Calculated properties

| Formula | Space group | System | experiment | Method | Remark | Theoretical direct band gap [eV] |
|---|---|---|---|---|---|---|
| BiAl2As | No. 115 | - | - | DFT (PBE) | doubtful: the gap is so narrow that the bands may be crossed or inverted | 0.022 |
| Li2AuAsO4 | No. 111 | - | - | HSE06 hybrid DFT | - | 1.887 |
| lead zirconate titanate 50/50 | No. 25 | - | - | vdW-DF | - | 2.535 |
| rock-salt strontium monotelluride | - | (001) in-plane biaxial strain of -1.6% | unstrained SrTe (Fm-3m): smallest direct gap 3.6 eV (optical spectroscopy) | GW (G0W0 from PBE) | - | 3.373 |
| hafnium zirconate | No. 4 | - | - | PBE0@PBE | - | 6.484 |
| zircon-type hafnium(IV) silicate | - | - | - | DFT (PBEsol) | - | 5.516 |
| beta-caesium chloride | - | ε = +2% along [110], all other strain components zero | unstrained CsCl (Pm-3m): band gap 8.3 eV | DFT (PBEsol) | - | 4.885 |
| AlGa2InAs4 | No. 8 | - | - | HSE06 hybrid DFT | - | 1.539 |
| AlIn2P2As | No. 156 | pressurized to 1.5 GPa | - | HSE06@PBE | - | 1.453 |
| NbTaLi2O6 | No. 148 | (0001) in-plane biaxial strain of -0.8% | - | HSE06@PBE | - | 4.974 |
| zinc-blende ZnTe | - | - | band gap 2.28 eV (zincblende, 300 K) | GW (G0W0 from PBE) | - | 1.741 |
| GeSiO4 | No. 164 | - | - | DFT (PBEsol) | - | 3.583 |